Calculated properties

compound	space group	functional	result	expt.
red lead (Pb3O4)	-	HSE06+D3	lattice constant a 8.758 Å; lattice constant c 6.548 Å	a = 8.824 Å (minium)
rock-salt europium(II) telluride	-	optB88-vdW	spin moment of Eu 6.84 μB	ordered moment 6.94 μB (NaCl type, for Eu, extrapolated to 0 K)
Ca2AlNbO6	P21/c	PBE0	volume 11.0 Å³/atom	-
CsMnBr3 (cesium manganese tribromide)	P6_3/mmc, No. 194	PBE0	volume 34.5 Å³/atom	volume 32.76 Å³/atom (diffraction)
full-Heusler LiPd2Ge	-	vdW-DF2	formation energy -0.49 eV/atom	-
cubic BaZrO3	Pm-3m	BLYP	lattice constant a 4.270 Å	a = 4.19 Å
iron pyrite (FeS2)	-	r2SCANh	magnetic moment 0.00 μB/atom	-
α-gadolinium metal	-	r2SCAN+rVV10	cohesive energy 4.29 eV per atom	cohesive energy 397.5 kJ/mol (atomisation enthalpy)
tetragonal titanium dodecaberyllide	-	MS2	lattice constant a 7.308 Å; lattice constant c 4.128 Å	a = 7.35, c = 4.19 Å (D2b, alternative cell to larger D2a cell)
C14 Laves phase TiCr2	-	LAK	volume 15.8 Å³/atom	volume 14.05 Å³/atom (diffraction)
GdVO4 (gadolinium orthovanadate)	I4_1/amd, No. 141	r2SCAN, at 300 K with vibrations	volume 13.8 Å³/atom	volume 13.86 Å³/atom (293 K, diffraction)
orthorhombic Sb2Se3	Pnma	LAK	lattice constant a 12.572 Å; lattice constant b 4.059 Å; lattice constant c 12.531 Å	a = 11.775, b = 3.975, c = 11.626 Å (orthorhombic, 300 K, Pnma setting, powder XRD, on the paper's own axes)